compound; space group; system; theory; remark; result; experiment
3R-MoSSe; R3m; nanosheet, 1L nanosheet; PBE+rVV10L; doubtful; ionization potential 6.03 eV; -
δ-Ni2Al3; P-3m1; -; LDA; -; density of states within about 0.2 eV of the Fermi level 0.259 states/eV per atom; -
Ni2GeSi; Pmn21; (100) surface, 10.2 Å film; PBE; -; surface energy 1.58 J/m²; -
titanium(IV) oxide(B); -; (110)-oriented surface, 10.6 Å thick layer; PBEsol+U; -; electron affinity 4.08 eV; TiO2 (phase not stated): electron affinity = 4.8 eV (single crystal, (110) face, derived from measured work function minus bulk Fermi level depth, UPS and conductivity)
Cd2STe; P3m1; neutral H interstitial, 36-atom cell, from the pure elements; PBE+D4; doubtful: it includes the strain energy of another functional's geometry; formation energy 1.68 eV; -
MnFe6; C2/m; -; MEAM (force field); -; volume 11.9 Å³ per atom; -
Zn8S6SeTe; Cm; -; SevenNet-l3i5+D3(BJ) (machine-learned potential); -; bulk modulus 69 GPa; -
BiSbSe2Te; R3m; nanosheet, 1L nanosheet; revPBE+D3(BJ); -; electron affinity 4.44 eV; -
B2NP; R3m; (11-20)-oriented surface, 5.8 Å thick layer; HSE06; -; electron affinity 3.87 eV; -
In4P3Sb; P-43m; -; PBEsol; -; volume 27.6 Å³ per atom; -
disilver monofluoride; P-3m1; (11-20)-oriented surface, 4.3 Å thick layer; PET-MAD-S 1.6 (machine-learned potential); -; surface energy 0.78 J/m²; -
Li3NbS4; P-43m; -; PBEsol; -; "lattice constant a 6.011 Å; density 1.850 g/cm³; mean distance to the nearest neighbour 2.357 Å; mean distance from Li to its 4 nearest neighbours 2.511 Å"; Li3NbS4 (rock salt): density = 2.92 g/cm³ (powder, mechanochemically prepared, may contain amorphous phase, gas pycnometry)
LiPt3CdZn3; P-4m2; substitutional Ag impurity at the Li site, 1 out of 4; PBEsol; -; density of states within about 0.4 eV of the Fermi level 0.336 states/eV per atom; -
ZrS2; P63/mmc; sheet, 1 layer; vdW-DF; -; cleavage energy 0.32 J/m²; -
MnVO4; Pmn2_1; (100)-oriented surface, 5.7 Å thick layer; PBE; -; surface energy 0.54 J/m²; -
rutile-type vanadium difluoride; -; neutral H in an interstitial position, F-rich chemical potentials, 24 atoms per supercell, biaxial ε_∥ = +0.5% in (001); PBE; doubtful: it includes the strain energy of another functional's geometry; formation energy 1.12 eV; -
zinc-blende gallium mononitride; F-43m; (110)-oriented surface, 11.3 Å thick layer; r²SCAN; -; electron affinity 4.21 eV; GaN (P63mc): electron affinity = 4.11 eV (n-type)
MgAl; R-3m; (10-10) surface, 9.6 Å film; PBE; doubtful; density of states within about 0.2 eV of the Fermi level 0.418 states/eV per atom; -
AlOCl; Pmmn; sheet, 1 layer; PBE+D3; -; cleavage energy 0.24 J/m²; -
CoAg; P-6m2; (11-20) surface, 8.1 Å film; PBE; -; surface energy 0.88 J/m²; -
InGaP2; P3m1; Mg substituting for In (site 1 of 2), 1 in 8; MACE-MPA-0 (machine-learned potential); -; substitution energy -0.68 eV; -
SnGe2SiO8; C2; -; PBE; -; "mean distance from Ge to its 4 nearest neighbours 1.763 Å; mean distance from Sn to its 4 nearest neighbours 1.973 Å"; -
Pt2BiSn; P-6m2; -; PET-MAD-S 1.6 (machine-learned potential); -; volume 21.6 Å³ per atom; -
Si3Ge2Sn; P3m1; -; r²SCAN; doubtful: it includes the strain energy of another functional's geometry; formation energy 0.11 eV per atom; -
Mg2SnBr6; C2/m; -; PBE+D3(BJ); without LO-TO splitting; highest zone-center phonon frequency 276 cm⁻¹; -
CaGe2; P-3m1; (11-20) surface, 18.3 Å film; PBEsol; doubtful: the k-mesh, or the interpolation on it, may be too coarse; work function 3.92 eV; -
titanium digermanide; Immm; (010)-oriented surface, 7.0 Å thick layer; PBEsol; -; work function 4.30 eV; -
Sc6InAlN8; Pmmm; neutral Sc vacancy (site 3 of 3), 32-atom cell, from the pure elements; SevenNet-l3i5 (machine-learned potential); -; formation energy 6.55 eV; -
alpha-Ga2O3; R-3c; Al substituting for Ga, 1 in 16; HSE06@PBE; -; "computed widest gap near the Fermi level 4.161 eV; computed gap between filled and empty levels 4.161 eV"; undoped Ga2O3 (α, corundum, R-3c): band gap = 5.1 eV
WMoGe2Si2; Cmmm; -; PBE; -; "lattice constant a 4.649 Å; lattice constant b 8.078 Å; lattice constant c 4.640 Å; density 9.171 g/cm³; mean distance to the nearest neighbour 2.644 Å; shortest distance between two atoms 2.598 Å"; -
TaW; Pm-3m; (110)-oriented surface, 13.8 Å thick layer; PBE; -; surface energy 2.86 J/m²; -
alpha-germanium(II) selenide; -; nanosheet, 1L nanosheet; optB86b-vdW; -; electron affinity 3.48 eV; GeSe (Pnma): electron affinity = 4.27 eV (ionisation energy less the band gap)